Calculated properties

scheelite-type BaMoO4 (space group I41/a), +1.5% biaxial strain in the (001) plane | r²SCAN | volume: 17.0 Å³ per atom [experiment: unstrained BaMoO4 (I41/a): volume 16.67 Å³/atom (298 K, diffraction)]
Cd2SnGeP4 (space group I-4), +3.6% biaxial strain in the (100) plane, other dimensions held | r²SCAN | energy relative to the unstrained cell: 27.40 meV/atom | mean in-plane stress, positive in tension: 4.696 GPa
RuTe2 (space group Pa-3), at 2 GPa | HSEsol | calculated smallest direct gap: 0.959 eV
In5P2As2Sb (space group Cm), +1.6% uniaxial strain along [100], other dimensions held | optPBE-vdW | calculated band gap: 0.00 eV
Ag5Co (space group P4/mmm) | GGA-PBEsol | transverse speed of sound in a polycrystal: 1.956 km/s | elastic Debye temperature: 262.1 K
TaRu2Si (space group P4/mmm) | r²SCAN | volume: 14.0 Å³ per atom
In3GaAlAs5 (space group Imm2) | r²SCAN | formation energy: -0.44 eV per atom
Ba2ZnPb (space group Fm-3m) | GGA-PBEsol (remark: without LO-TO splitting) | highest zone-center phonon frequency: 87 cm⁻¹
Ta3In (space group P4/mmm) | GGA-PBEsol (remark: without LO-TO splitting) | highest zone-center phonon frequency: 184 cm⁻¹
NbReS3Se (space group P3m1) | HSE06+D3(BJ) | calculated band gap: 0.00 eV
CSbO3 (space group R-3m) | HSE06+D3 | lowest optical phonon at the zone centre (negative if imaginary): -168.4 cm⁻¹
NiAl2 (space group Fm-3m) | GW (G0W0@PBE) | density of states within about 0.2 eV of the Fermi level: 0.498 states/eV per atom | mean Fermi velocity: 7.592 10⁵ m/s